| Compound | Symmetry | System | Functional | Remark | Result | experimental value |
|---|---|---|---|---|---|---|
| ordered Mg0.5Cd0.5 | Pmma | - | LDA | - | D(E) averaged from about 0.4 eV below to about 0.4 eV above EF 0.281 states/eV per atom | - |
| B2 AlRu | - | - | PBE | - | D(E) averaged from about 0.2 eV below to about 0.2 eV above EF 0.814 states/eV per atom; ⟨vF⟩ 5.439 10⁵ m/s; Hill-averaged shear modulus GH 107.7 GPa; E_Hill 274.8 GPa; elastic modulus C11 316.9 GPa; elastic modulus C12 148.5 GPa | shear modulus = 106 GPa (polycrystal, experimental column of Table 8), Young's modulus = 267 GPa (B2) |
| NiW2B2 | Immm | - | PBE | - | computed electronic band gap 0.00 eV | - |
| tetragonal YC2 | I4/mmm | -3% axial strain along [001] at fixed cross-section | PBEsol | without LO-TO splitting | maximum zone-center phonon frequency (no LO-TO splitting) 1712 cm-1 | - |
| AlCuNi | Imm2 | - | PBEsol | - | D(E) averaged from about 0.2 eV below to about 0.2 eV above EF 0.461 states/eV per atom; ⟨vF⟩ 6.279 10⁵ m/s; Hill-averaged shear modulus GH 51.98 GPa; E_Hill 141.2 GPa; Poisson's ratio (Hill) 0.358; longitudinal sound speed in the polycrystalline material 5.770 km s⁻¹ | - |
| TiGeSi | Fdd2 | - | PBEsol | - | V/N 14.6 Å3/atom | - |
| half-Heusler PtHfGe | - | uniaxial strain ε = +2.4% along [001] | GW (G0W0 from PBEsol) | - | computed electronic band gap 1.36 eV | - |
| fluorite-type Ga2Pt | Fm-3m | +2% equibiaxial strain in (110) | PET-OMAD-S (machine-learned potential) | - | V/N 17.5 Å3/atom | unstrained Ga2Pt (Fm-3m): volume = 17.21 Å³/atom (diffraction) |
| BeTe | F-43m | pressure: 2 GPa | HSE06 | - | computed electronic band gap 2.53 eV | BeTe (F-43m) at ambient pressure: band gap = 2.8 eV |
| LaAlGe | I41md | +3.6% biaxial strain in the (001) plane | PBEsol | - | computed electronic band gap 0.00 eV | unstrained LaAlGe (I41md): band gap = 0 eV (a metal, no gap) |
| Heusler SnNi2Li | - | - | r2SCAN | - | formation energy -0.25 eV per atom | - |
| ordered ZnS0.5Te0.5 | P-4m2 | - | r2SCAN+rVV10 | - | computed electronic band gap 1.39 eV | ZnS0.5Te0.5 (alloy): band gap = 2.36 eV |
| In2RuLi | Fm-3m | - | PET-OMAD-S (machine-learned potential) | without LO-TO splitting | maximum zone-center phonon frequency (no LO-TO splitting) 342 cm-1 | - |
| rock-salt PbSe | - | pressure: 4 GPa | PBEsol | without LO-TO splitting | maximum zone-center phonon frequency (no LO-TO splitting) 81 cm-1 | PbSe (Fm-3m) at ambient pressure: zone-centre TO phonon = 5.4 meV (far-infrared reflection) |
| ordered AlAs0.75Sb0.25 | I-42m | - | PBEsol | - | V/N 24.4 Å3/atom | - |
| LaCu2 | P6/mmm | at 2.5 GPa | r2SCAN | - | in-plane ρ0 × λ (⊥ c) 9.634 10⁻¹⁶ Ω m²; (ρλ)_c 15.32 10⁻¹⁶ Ω m² | - |